Simulation summary

Task: estimate the PBEsol result for Ag2CuIn in P4/mmm.
Answer: volume 16 Å³/atom

Q: What does PBEsol+D3 give for GaAlO3 in R-3?
A: The volume is 9 Å³/atom.

Q: What does r²SCAN give for SbGa7PAs7 in Cm?
A: The volume is 23 Å³/atom.

Q: What does optB88-vdW give for ReWTe4 in P-6m2?
A: The volume is 27 Å³/atom.

Task: estimate the rVV10 result for TiCrO2Br2 in Pmm2.
Answer: volume 18 Å³/atom

Q: What does GFN1-xTB (tight binding) give for NbPtS4 in P2/m?
A: The volume is 16 Å³/atom.

Task: estimate the PBEsol result for Ta3Si3C5 in Cm (+3% biaxial strain in the (001) plane).
Answer: volume 11 Å³/atom

Task: estimate the PBEsol result for InN in P-6m2.
Answer: volume 13 Å³/atom
In the lab, InN (P63mc) shows a volume of 15.39 Å³/atom (diffraction).

Q: What does PET-OMAD-S (machine-learned potential) give for ordered Si0.5Ge0.5 in Imm2?
A: The volume is 21 Å³/atom.

Task: estimate the PBEsol result for CoCu in Pmm2 (-1.5% biaxial strain in the (001) plane).
Answer: volume 11 Å³/atom

Task: estimate the PBEsol result for MoCo2Al in P4/mmm.
Answer: volume 12 Å³/atom

Q: What does optB86b-vdW give for C11b Hf2Cu?
A: The volume is 18 Å³/atom.
Experimentally, it has a volume of 18.64 Å³/atom (diffraction).

Task: estimate the PET-OMAD-S+D3(BJ) (machine-learned potential) result for PbSi5C6 in P31m.
Answer: volume 11 Å³/atom

Task: estimate the GFN1-xTB (tight binding) result for IrNi3Si4 in Cc (+1.6% uniaxial strain along [001]).
Answer: volume 14 Å³/atom

Task: estimate the PBEsol result for CdZnSeTe in P3m1 (-0.8% uniaxial strain along [11-20]).
Answer: volume 28 Å³/atom

Task: estimate the r²SCAN result for Pb2HfZrO6 in P4mm.
Answer: volume 14 Å³/atom

Task: estimate the PBE result for HfTa2C3 in C2/m.
Answer: volume 12 Å³/atom

Q: What does MACE-MPA-0 (machine-learned potential) give for TaMoIr3Co3 in Amm2?
A: The volume is 14 Å³/atom.

Q: What does PBEsol give for Cd2SeSO6 in Pm?
A: The volume is 13 Å³/atom.

Task: estimate the SevenNet-l3i5 (machine-learned potential) result for Re5Ni in Cmmm (at 7.5 GPa).
Answer: volume 14 Å³/atom

Task: estimate the GFN1-xTB (tight binding) result for WMoSe4 in P-6m2 (+1% biaxial strain in the (0001) plane) (remark: doubtful: it relaxed to a cell whose proportions differ from the given one's by over 8%).
Answer: volume 20 Å³/atom

Task: estimate the PBEsol result for InGa4P2Sb3 in R3m (-0.75% biaxial strain in the (0001) plane).
Answer: volume 26 Å³/atom

Q: What does LAK give for Al5N3As2 in I-4m2?
A: The volume is 15 Å³/atom.

Q: What does MACE-MPA-0 (machine-learned potential) give for GeZrO3 in Amm2?
A: The volume is 15 Å³/atom.

Task: estimate the SevenNet-l3i5 (machine-learned potential) result for KCdCl3 in Pm-3m.
Answer: volume 29 Å³/atom

Task: estimate the LDA result for CuAu-type In0.5Ga0.5As.
Answer: volume 25 Å³/atom

Task: estimate the SevenNet-0 (machine-learned potential) result for HfTaV4N6 in P3m1 (-0.8% biaxial strain in the (10-10) plane).
Answer: volume 10 Å³/atom

Q: What does r²SCAN give for zinc-blende SnSb?
A: The volume is 40 Å³/atom.
Experiment gives SnSb (Fm-3m) a volume of 28.79 Å³/atom (diffraction).

Task: estimate the PBEsol result for CSi2N4 in P21/m (+2% uniaxial strain along [010]).
Answer: volume 9 Å³/atom

Task: estimate the EAM (force field) result for Fe6PtPd in P4/mmm.
Answer: volume 12 Å³/atom

Task: estimate the PBE+D3(BJ) result for Bi3SbSeTe5 in Cm (+2% biaxial strain in the (100) plane).
Answer: volume 33 Å³/atom

Q: What does PET-OMat-S (machine-learned potential) give for HfPdSi in Pnma?
A: The volume is 16 Å³/atom.
When it is measured, the volume is 16.05 Å³/atom (diffraction).